Crystal & Symmetry & Case & Functional & Result & lab value \\
\hline
kotulskite (PdTe) & P63/mmc & -1.5% biaxial strain in the (0001) plane & MACE-MPA-0 (machine-learned potential) & energy relative to the unstrained structure 2.897 meV per atom; average in-plane normal stress (+ tensile, − compressive) -1.349 GPa & - \\
KBiS2 & R-3m & - & DFT-PBEsol & calculated energy band gap 1.40 eV & band gap 1.55 eV (powder, diffuse reflectance) \\